Calculated properties

Formula; Space group; Method; Shear modulus of elasticity [GPa]; E [GPa]; measured
rhombohedral Sc4Ba3O9; R-3m; r²SCAN; 68; 174; -
triclinic W2Nb5Ta4; P-1; r²SCAN; 51; 141; -
cubic spinel cadmium chromite; -; r2SCAN+U; 60; 162; -
tetragonal MnCeGe; P4/nmm; r²SCAN; 46; 111; -
rhombohedral Sn4Au3; R-3m; r2SCAN+rVV10; 18; 49; -
monoclinic Cd2SiP4O14; C2/c; r²SCAN; 35; 85; -
orthorhombic ZnNi6W; Cmmm; r²SCAN; 88; 234; -
Ca3Fe2Si4O14; P21/c; r2SCAN+U; 43; 111; -
tetragonal Sc5SiSe4; I4/m; r²SCAN; 52; 129; -
monoclinic VCaSi2O6; C2/c; r2SCAN+U; 65; 164; -
monoclinic Bi2Rh3S2; C2/m; r²SCAN; 28; 75; -
orthorhombic AlZn3Sr4; Pmm2; r²SCAN; 13; 33; -
rhombohedral Ge3Te4; R-3m; r2SCAN+D4; 6; 16; -
G-phase Al16Ni7Zr6; -; r²SCAN; 101; 245; -
tetragonal GaCdCuS3; P-4; r²SCAN; 28; 75; -
HfRhGa2; I4mm; r²SCAN; 68; 178; -
OsSi; Pm-3m; r²SCAN; 147; 383; -
Pt7SnSi2; I4/mmm; r²SCAN; 68; 185; -
rhombohedral Ga2Co3Mn3; R3m; r²SCAN; 85; 213; -
rhombohedral Zn2Th2Te; R-3m; r²SCAN; 47; 118; -
tetragonal Ni4Zr2HfSb4; I-42m; r²SCAN; 70; 175; -
orthorhombic NbZrB2; Amm2; r²SCAN; 172; 410; -
hexagonal Bi3CuLa5; P63/mcm; GGA-PBEsol; 22; 58; -
hexagonal AlNi2Na; P63/mmc; r²SCAN; 25; 65; -
tetragonal SnNi6Cr; P4/mmm; r²SCAN; 87; 226; -
BeHfTe; Cmcm; r2SCAN+rVV10; 39; 95; -
orthorhombic Sn3NaAs3; Pmc21; r2SCAN+rVV10; 15; 38; -
rhombohedral MgLi4; R-3m; r²SCAN; 9; 23; MgLi4 (alloy, Im-3m): shear modulus 6.6 GPa (298 K, Hill average of elastic constants measured by nanoindentation), Young's modulus 17.8 GPa (298 K, Hill average of elastic constants measured by nanoindentation)
1T'-molybdenum ditelluride; -; r2SCAN+D4; 17; 43; -
monoclinic FeMnB; C2/m; r²SCAN; 135; 324; -
tetragonal ordered Hf0.5Zr0.5C; P4/mmm; GGA-PBEsol; 180; 434; -
rhombohedral Ta4Li2O11; R-3c; r²SCAN; 53; 143; -